Simulation summary

formula  symmetry  case  functional  result  experiment
AgCu3In2  Amm2  -1.2% biaxial strain in the (001) plane  PBEsol  average volume per atom 15.4 Å^3/atom  -
tetragonal PTO  P4mm, no. 99  under uniaxial strain of -1.5% in the [110] direction  PBE  lowest optical phonon frequency at Γ (imaginary shown as negative) 92.63 cm⁻¹; ⟨ε$_∞$⟩ 6.124; orientationally averaged refractive index in the long-wavelength limit 2.475  unstrained PbTiO3 (P4mm): electronic permittivity = 7 (300 K); unstrained PbTiO3 (tetragonal, P4mm): refractive index = 2.75 (at 589 nm)
spinel silicon nitride  -  -  PET-OMAD-S (machine-learned potential)  average volume per atom 8.3 Å^3/atom  Si3N4 (P63/m): volume = 10.39 Å³/atom (200 K, diffraction)
nickel arsenide  F$\bar{4}$3m, no. 216  -  PBEsol  density 6.263 g/cc; mean NN distance 2.258 Å; cell parameter a 5.214 Å; closest interatomic contact involving nickel 2.258 Å  NiAs (niccolite, P63/mmc): density = 7.776 g/cm³ (X-ray density)
HfZr2VN4  P4mm  -1% biaxial strain in the (001) plane  PBE  cell parameter a 3.160 Å; lattice parameter c 9.010 Å; density 8.637 g/cc; mean NN distance 2.174 Å; minimum distance from Zr to its nearest neighbors 2.159 Å; d$_{max}$ from Zr to its first coordination shell 2.401 Å  -
GaIn$_2$P$_3$  P3m1, no. 156  -  LDA  cell parameter a 4.020 Å; lattice parameter c 9.885 Å; density 4.707 g/cc; mean NN distance 2.428 Å  -
GeSiO$_4$  P2, no. 3  under uniaxial strain of -1% in the [001] direction  PBEsol  electron effective mass m* 0.51 mₑ  -
InCuGeSe$_4$  I$\bar{4}$, no. 82  (001) biaxial strain, ε$_∥$ = +2%, ε$_⊥$ = 0  r2SCAN  E(ε) − E(0) 4.293 meV per atom; half-trace of the in-plane stress tensor (compression negative) 1.394 GPa  -